Benchmark for PbSc2S4 (Pnma)

Volume. Calculations give 21.75 Å³/atom with PET-MAD-S 1.6 (machine-learned potential), 21.59 Å³/atom with HSE06, 21.69 Å³/atom with r2SCAN, 21.92 Å³/atom with MACE-MPA-0 (machine-learned potential), 21.86 Å³/atom with PBE, 20.96 Å³/atom with PBEsol, 21.42 Å³/atom with r2SCAN+rVV10, 20.96 Å³/atom with HSEsol and 20.93 Å³/atom with PET-OMAD-S (machine-learned potential). Experiment gives 21.40 Å³/atom (diffraction).